Simulation summary

According to HSE03, Ag5Al2 in I4/mmm has a calculated band gap of 0.0 eV.
At the r2SCAN+SOC level, Mg4LaGe3 in P4/mmm shows a near-Fermi-level density of states (DOS, window half-width ≈ 0.2 eV) of 0.327 states/eV per atom.
According to TASK, Cd2Ge3O8 in C2/m (+2.4% axial strain in the [100] direction) (remark: doubtful) has a direction-averaged hole mass mh (harmonic mean) of 1.933 m_0.
At the LDA level, Fe9Pt in P-6m2 (on the lattice of Ru9Pt) shows a net spin moment of 2.4 μB/atom.
At the HSE06@PBE level, GeSnO4 in C2 shows a calculated band gap of 4.4 eV.
At the PBEsol level, La4PtO8 in Cmmm shows a calculated band gap of 1.7 eV.
According to r2SCAN, AlPS2 in P2/c has a cell volume per atom of 19 Å³ per atom.
At the LDA level, ScSn2TaO6 in P4/mmm (on the lattice of ScPb2TaO6) shows a calculated band gap of 1.6 eV.
According to r2SCAN, CaBi2O6 in P-31m ((10-10) biaxial strain, ε = +1%) has a cell volume per atom of 15 Å³ per atom.
At the RPA@r2SCAN level, SrZn2O3 in Immm shows a formation energy from the elements of -2.1 eV per atom.
According to r2SCAN, dolomite (CaMgC2O6) (+0.8% axial strain in the [11-20] direction) (remark: without LO-TO splitting) has a highest optical phonon frequency at Γ of 1452 cm⁻¹. As measured, unstrained CaMgC2O6 (R-3) has a highest zone-centre phonon of 1441 cm⁻¹ (295 K, Raman).
According to PBEsol, Y3Os2Au in P4/mmm has a formation energy from the elements of -0.3 eV per atom.